Compound  Space group  System  Functional  Remark  Result  experimental value
SrAgCuSi2  I-4m2  -  SevenNet-l3i5 (machine-learned potential)  -  lowest optical phonon at the zone centre (negative if imaginary) 71.07 cm⁻¹  -
AlSiP  R3m, rhombohedral  -  GGA-PBEsol  -  volume 20.4 Å³ per atom  -
In₂Ni₂BiSb  P4̄m2, tetragonal  -  GGA-PBEsol  -  volume 20.5 Å³ per atom  -
Zn₃HgSe₄  Cm, monoclinic  -  PET-OMat-S+D3(BJ) (machine-learned potential)  -  volume 24.3 Å³ per atom  -
ZnCdS2  P-4m2  -  HSE06 hybrid DFT  doubtful: it includes the strain energy of another functional's geometry  energy of mixing from ZnS and CdS in the F-43m structure 15.78 meV/atom  -
ScVO₄  I4₁/a, tetragonal  on the lattice of LuVO4  HSE06 hybrid DFT  -  calculated band gap 4.06 eV  unstrained ScVO4 (I41/amd): optical gap = 3.49 eV (77 K, lowest band of the luminescence excitation spectrum)
MgCuInS₃  Cm, monoclinic  -  HSE06 hybrid DFT  -  calculated band gap 1.69 eV  -
frankdicksonite (BaF₂)  -  started as C2/m  LAK  doubtful: it includes the strain energy of another functional's geometry  energy relative to the fluorite structure 0.02 meV/atom  -
AgLa₂  P4/mmm, tetragonal  -  r2SCAN meta-GGA  -  resistivity times mean free path, ρλ (along c) 24.43 10⁻¹⁶ Ω m²  -
ScNb₅  Cmmm, orthorhombic  -  GGA-PBEsol  -  longitudinal speed of sound in a polycrystal 4.803 km/s; transverse speed of sound in a polycrystal 1.806 km/s; elastic Debye temperature 232.4 K  -
CaO₂  Immm, orthorhombic  -  vdW-DF2  without LO-TO splitting  highest zone-center phonon 777 cm⁻¹  -
MnCdTe₂  P4̄m2, tetragonal  -  r2SCAN meta-GGA  -  volume 33.6 Å³ per atom  -
Mg3Ta2NbN6  C2/m  -  r²SCAN+SOC  -  formation energy -1.25 eV per atom  -
H₅NI₂  Imm2, orthorhombic  -  PBEsol+D3(BJ)  -  formation energy -0.67 eV per atom  -
Cs2MgCdAsP  I212121  -  PET-MAD-S 1.6 (machine-learned potential)  -  bulk modulus 22 GPa  -
YNiSi  P-6m2  -  AM05  -  volume 17.2 Å³ per atom  -